First-principles data

- SrCaPI in Pmm2, #25: GW (G₀W₀@PBE) computed minimum direct band gap 2.133 eV
- ordered YSc0.5In0.5N2 in P2/m, #10, -2.4% isotropic strain within the (001) plane: DFT-LDA computed minimum direct band gap 0.516 eV
- ordered Sn0.5Si0.5C in P3m1, #156: HSE06@PBE computed minimum direct band gap 2.931 eV
- cotunnite hafnium(IV) oxide in Pnma, #62, -1% isotropic strain within the (010) plane: HSE06@PBE computed minimum direct band gap 5.348 eV [experiment: unstrained HfO2 (phase not stated): smallest direct gap 5.9 eV]
- LiBiNF in P3m1: HSE06 hybrid DFT computed minimum direct band gap 2.566 eV
- orthorhombic tridymite (silicon(IV) oxide) in C222_1, #20, uniaxial strain ∥ [010]: +3%, transverse dimensions constant: DFT (PBE) computed minimum direct band gap 6.096 eV [experiment: unstrained SiO2 (P42/mnm): optical gap 8.75 eV (single crystal, 290 K, optical absorption threshold)]
- YScSi2O7 in C2, -0.8% biaxial strain in the (100) plane: GW (G₀W₀@PBE) computed minimum direct band gap 7.492 eV
- zinc-blende InP in F-43m: HSE06 hybrid DFT computed minimum direct band gap 1.070 eV [experiment: band gap 1.3 eV (p-type)]
- potassium germanium fluoride (K2GeF6) in P-3m1, #164, -0.5% axial strain in the [0001] direction: DFT (PBEsol) computed minimum direct band gap 6.048 eV
- HfSi2N4 in Pm, #6: GFN1-xTB (tight binding) computed minimum direct band gap 1.617 eV
- Rb3NbO8 in I-42m, #121, -1.5% isotropic strain within the (100) plane: HSE06@PBE computed minimum direct band gap 5.368 eV
- cadmium hafnate (CdHfO3) in R3c, #161: HSE06@PBE computed minimum direct band gap 4.024 eV